- Ba2CoNiN2 in Pmmm: PBEsol volume per atom 17.9 Å³/atom
- PtCo3Ni in R3m, No. 160, +0.75% [010] uniaxial strain: PET-OMat-S (machine-learned potential) volume per atom 12.1 Å³/atom
- Ta3Ag2 in I4/mmm, No. 139: TM volume per atom 17.3 Å³/atom
- antifluorite dilithium oxide: optB88-vdW volume per atom 8.2 Å³/atom [expt.: volume = 8.22 Å³/atom (diffraction)]
- Ba3SrNb2O9 in P-3m1, No. 164: PET-MAD-S 1.6 (machine-learned potential) volume per atom 15.7 Å³/atom [expt.: Ba3SrNb2O9 (P63/mmc): volume = 16.33 Å³/atom (diffraction)]
- W2Mo2CrN5 in P3m1, No. 156, -1.5% [0001] uniaxial strain: PET-OMat-S (machine-learned potential) volume per atom 9.9 Å³/atom
- VCo5Ga6 in Immm, No. 71, +1% biaxial strain parallel to (010): PBEsol volume per atom 12.0 Å³/atom
- C5H11NO2 in P21/c, at 4 GPa: r2SCAN+D3(BJ) volume per atom 6.8 Å³/atom [expt.: C5H11NO2 (P21/c) at ambient pressure: volume = 8.79 Å³/atom (100 K, diffraction)]
- SiSn in P63mc, No. 186: PBEsol volume per atom 26.9 Å³/atom
- carbon dioxide (CO2) in P6322, No. 182: PET-OMat-S (machine-learned potential) volume per atom 8.9 Å³/atom [expt.: CO2 (Pa-3): volume = 14.82 Å³/atom (150 K, diffraction)]
- Ge2SeTe in Pm, No. 6: rev-vdW-DF2 volume per atom 26.9 Å³/atom
- PtPdGe2 in Pmn21, No. 31, +1.5% biaxial strain parallel to (001): PBEsol volume per atom 16.2 Å³/atom
- dicobalt boride (Co2B) in I4/mcm, No. 140: HSE06 volume per atom 8.7 Å³/atom [expt.: volume = 8.85 Å³/atom (diffraction)]
- Zn2VSe4 in I-4, No. 82, -1.2% biaxial strain parallel to (001): r2SCAN volume per atom 24.0 Å³/atom
- Fe10CoNi in P-1, No. 2: PBEsol volume per atom 11.1 Å³/atom
- B2Al3N3P2 in R3m: PBEsol volume per atom 11.2 Å³/atom
- Pt7Ge4 in Imm2, No. 44: PBEsol volume per atom 16.0 Å³/atom
- PbFCl-type CaFCl, +1.2% biaxial strain parallel to (001): PET-OMAD-S (machine-learned potential) volume per atom 16.8 Å³/atom [expt.: unstrained CaFCl (P4/nmm): volume = 17.23 Å³/atom (diffraction)]
- Ti4Cu3 in I4/mmm, No. 139: SOGGA volume per atom 14.2 Å³/atom
- CoIrAl in F-43m, No. 216, ↑↑ spin arrangement: LDA volume per atom 15.0 Å³/atom
- Hf2GeSiO8 in I-4: SevenNet-0 (machine-learned potential) volume per atom 10.2 Å³/atom
- CdSnCl6 in P312, No. 149: MACE-MPA-0 (machine-learned potential) volume per atom 26.2 Å³/atom
- O in Cmcm: rev-vdW-DF2 volume per atom 12.2 Å³/atom
- SrMgAg2In2 in P-3m1: HSE06 volume per atom 25.3 Å³/atom